First-principles data

F48In8LaSc7 (R-3); r²SCAN0; volume per atom: 16.3 A^3/atom
MoO3 (P31c); r²SCAN+U; volume per atom: 12.5 A^3/atom [measured: MoO3 (Pnma): volume 12.68 Å³/atom (diffraction)]
N6NbRe6V2 (P63/mmc); r2SCAN meta-GGA; volume per atom: 10.6 A^3/atom
RbZr3Te2 (P4/nmm); rev-vdW-DF2; volume per atom: 34.9 A^3/atom
F8Mo9O23 (P1); r²SCAN+U+rVV10; volume per atom: 14.2 A^3/atom
TiSn2O4 (Pbam); r²SCAN+rVV10; volume per atom: 15.2 A^3/atom
CsLiZn10Al2 (I4/m); r²SCAN+rVV10; volume per atom: 16.6 A^3/atom
C6ReY3 (P63/m); r2SCAN meta-GGA; volume per atom: 16.3 A^3/atom
rocksalt HfN; r2SCAN meta-GGA; volume per atom: 11.6 A^3/atom [measured: volume 11.53 Å³/atom (diffraction)]
AlBr2Cl4Rh (C2/c); r²SCAN+rVV10; volume per atom: 23.5 A^3/atom
Br8Cl7Ga8Sb (C2); rev-vdW-DF2; volume per atom: 30.8 A^3/atom
AgGaSi3H2Br3 (P-1); r2SCAN meta-GGA; volume per atom: 22.8 A^3/atom